Simulation summary

FeIr2 (space group P-3m1), substitutional cobalt impurity at the iron site (Co_Fe), site fraction 1/9 by HSE06 hybrid DFT → mean density of states in a window of roughly ±0.4 eV centred on EF 0.641 states/eV per atom, spin polarization ratio near the Fermi energy 0.67 %, net spin magnetisation per cell 28.55 Bohr magnetons, max. atomic spin moment ms 3.509 Bohr magnetons
rock-salt PbSe (space group Fm-3m) by DFT (PBEsol) → average volume per atom 28.3 A^3/atom; vs experiment: volume = 28.67 Å³/atom (298 K, diffraction)
In5N4P (space group R3m), (11-20) surface, 7.2 Å film by HSE06 hybrid DFT → calculated Eg (direct) 0.958 eV
CsSnF2Br (space group Cm) by optPBE-vdW → calculated widest DOS gap near the Fermi level EF 3.016 eV, calculated gap between the highest occupied and lowest unoccupied levels 3.016 eV
Ru4PdSi5(110) surface (space group P4/mmm), 4.1 Å thick layer by r2SCAN meta-GGA → surface energy γ 1.53 J/m^2
WTe2, Se substituting for Te in a sheet, 7.14% Se by HSE06 hybrid DFT → thickness between the outermost atoms 3.675 angstrom, doped-site bond distance d_avg, averaged over the 3 nearest neighbours 2.531 angstrom, areal strain based on area per atom -1.008 %
ordered In0.25Ga0.5Al0.25As (space group Pmm2), neutral gallium vacancy (V_Ga) (site 1 of 2), simulation box of 32 atoms by r2SCAN meta-GGA → average displacement of first-nearest-neighbor atoms away from the defect site -0.165 angstrom, largest displacement of a host atom 0.277 angstrom
Zr6C2NSe3 (space group C2/m) by vdW-DF2 → mean density of states in a window of roughly ±0.4 eV centred on EF 0.399 states/eV per atom
BaPtGa (space group P4/nmm) by SevenNet-l3i5 (machine-learned potential) → Voigt–Reuss–Hill shear modulus 12.36 GPa, polycrystalline Young's modulus (Hill) 34.58 GPa, elastic constant C11 76.50 GPa, elastic constant C12 38.30 GPa, elastic constant C13 52.81 GPa, elastic constant C33 79.89 GPa
Fe2Rh8Zn2Sn3Pb (space group I4/mmm) by r2SCAN meta-GGA → average volume per atom 15.2 A^3/atom
In2AsSb (space group P4/nmm), (100) surface, 11.3 Å film by DFT-LDA → mean density of states in a window of roughly ±0.2 eV centred on EF 0.427 states/eV per atom
cotunnite (PbCl2) (space group Pnma) by DFT (PBEsol) → a 7.671 angstrom, lattice constant b 4.091 angstrom, unit-cell edge length c 9.963 angstrom, density 5.907 g cm⁻³, average nearest-neighbour interatomic distance 2.888 angstrom, shortest interatomic distance 2.881 angstrom; vs experiment: a = 7.608, b = 4.525, c = 9.03 Å (on the paper's own axes), density = 5.85 g/cm³ (cotunnite)